| Compound | Space group | Case | Theory | Remark | Result | experiment |
|---|---|---|---|---|---|---|
| Nb2MnFe3 | P63/mmc | - | DFT (r2SCAN) | - | largest atomic magnetic moment 2.79 μ_B; magnetization 0.30 T; Fermi-level spin polarization magnitude 5 %; E(lowest non-FM order) − E(FM) -48 meV per magnetic atom | - |
| Cu2V2O7 | P-1, No. 2 | - | r2SCAN+U | - | energy gain of the lowest magnetic state found (collinear or noncollinear) over the trial's own order 0.0 meV per magnetic atom; energy gain of noncollinear order at fixed geometry 0.0 meV per magnetic atom; energy gain of noncollinear order over the lowest collinear state 0.0 meV per magnetic atom; stabilisation energy of non-coplanar magnetic order with respect to the lowest-energy planar or collinear order 0.0 meV per magnetic atom; stabilization energy of the lowest collinear or noncollinear state relative to the ferromagnet 4 meV per magnetic atom; μ₀M (noncollinearity allowed) 0.00 T | - |
| Zn2In2S5 | R3m, No. 160 | - | optB86b-vdW | - | ΔH_f -0.65 eV/atom | - |
| K4MgTi3S8 | R-3m, No. 166 | - | DFT (r2SCAN) | the magnetic order is undecided | net spin moment 0.12 μB per atom | - |
| AlRuO4 | I41md, No. 109 | - | DFT (r2SCAN) | - | mean atomic volume 9.8 Å³ per atom | - |
| Hf2Zr2Mo3Mn5 | P-6m2 | - | DFT (r2SCAN) | - | largest atomic magnetic moment 3.34 μ_B; E(lowest non-FM order) − E(FM) -180 meV per magnetic atom | - |
| orthorhombic perovskite LaCrO3 | - | - | r2SCAN+U | - | bulk elastic modulus 185 GPa | bulk modulus = 188 GPa (high-pressure neutron powder diffraction at room temperature) |
| Mg3BeFe8O16 | P63mc | - | hybrid DFT (HSE06) | - | calculated minimum vertical gap between the valence and conduction bands 3.21 eV | - |
| MgScNb2N5 | P2/m | - | DFT (r2SCAN) | - | mean atomic volume 12.9 Å³ per atom | - |
| Cu7PdO6 | C2/m, No. 12 | - | r2SCAN+U | - | net spin moment 0.00 μB per atom | - |
| RuTa3S8 | Imm2 | - | optB86b-vdW | - | density ρ 6.70 g cm⁻³; energy relative to the most stable decomposition products 34 meV/atom; Fermi-level density of states 0.46 per eV per atom | - |
| V7CrGa4N4 | P63mc, No. 186 | double counting: following, bands: pbesol, kelvin: 600 | PBEsol+DMFT at 600 K, paramagnetic | - | paramagnetic DMFT band gap 0.0 eV; mass enhancement m*/m from DFT+DMFT 1.41; linear specific-heat coefficient γ (DMFT, per f.u.) 42.5 mJ/(mol K²); largest persistent on-site moment along one axis in the paramagnetic DMFT solution 0.85 μ_B; largest instantaneous local magnetic moment along one axis from DMFT 2.18 μ_B | - |
| Lu4FeCo3C4 | Pmmm, No. 47 | - | DFT-PBEsol | - | net spin moment 0.00 μB per atom | - |
| Cr2Bi3 | Immm, No. 71 | - | r2SCAN+rVV10 | - | ΔH_f 0.21 eV/atom | - |
| Hf3TaRh | I4mm, No. 107 | - | DFT (r2SCAN) | - | bulk elastic modulus 147 GPa | - |
| GeV2Se5 | Pm | - | r2SCAN+rVV10 | the magnetic order is undecided | largest atomic magnetic moment 2.05 μ_B; magnetization 0.26 T; Fermi-level spin polarization magnitude 82 %; E(lowest non-FM order) − E(FM) 0.0 meV per magnetic atom | - |
| Fe2VS4 | C2, No. 5 | - | hybrid DFT (HSE06) | - | calculated band gap 0.89 eV | - |
| NiTh2SnF4 | R3m, No. 160 | - | hybrid DFT (HSE06) | - | calculated minimum vertical gap between the valence and conduction bands 0.71 eV; density ρ 9.36 g cm⁻³; energy relative to the most stable decomposition products 206 meV/atom | - |
| ZrMnNi2Ga2 | P-3m1, No. 164 | - | DFT (r2SCAN) | - | mean atomic volume 14.8 Å³ per atom | - |
| Ni2ScNbO6 | R3, No. 146 | - | r2SCAN+U | - | largest atomic magnetic moment 1.68 μ_B; magnetization 0.00 T; E(lowest non-FM order) − E(FM) -14 meV per magnetic atom | - |
| Y2RuO7 | P4/mbm, No. 127 | - | r2SCAN+rVV10 | - | net spin moment 0.00 μB per atom | - |
| AlPO4 | C2/m | - | DD-RSH-CAM | - | calculated band gap 10.66 eV | AlPO4 (phase not stated): optical gap = 8.1 eV |
| Cu5Si3 | P-3m1, No. 164 | - | DFT (r2SCAN) | - | mean atomic volume 13.5 Å³ per atom | - |
| Ni8Pd | I4/mmm, No. 139 | - | DFT (r2SCAN) | - | mean atomic volume 11.1 Å³ per atom | - |
| La2YRuO6 | P21/c, No. 14 | - | DFT (r2SCAN) | - | shear elastic modulus 56 GPa; modulus of elasticity in tension 152 GPa | - |
| CuCd2AlSe4 | I-42m | - | DFT (r2SCAN) | - | shear elastic modulus 21 GPa; modulus of elasticity in tension 56 GPa | - |
| Ca3Ag4Au3 | P21/m, No. 11 | - | DFT (r2SCAN) | - | density ρ 8.67 g cm⁻³; energy relative to the most stable decomposition products 7 meV/atom; energy of cohesion 3.31 eV/atom; Fermi-level density of states 0.35 per eV per atom | - |
| La4BiO4I | Cmmm, No. 65 | - | DFT (r2SCAN) | - | net spin moment 0.00 μB per atom | - |
| MnBe3 | Pm-3m, No. 221 | - | DFT (r2SCAN) | - | mean atomic volume 8.7 Å³ per atom | - |
| La3RuPb | Cmcm, No. 63 | - | DFT (r2SCAN) | - | density ρ 7.46 g cm⁻³; energy relative to the most stable decomposition products 89 meV/atom; energy of cohesion 4.69 eV/atom; Fermi-level density of states 0.82 per eV per atom | - |
| rhombohedral Sb2Se3 | - | - | r2SCAN+rVV10 | - | shear elastic modulus 22 GPa; modulus of elasticity in tension 55 GPa | - |
| Sc5C3As | Pbam, No. 55 | - | DFT (r2SCAN) | - | ΔH_f -0.84 eV/atom | - |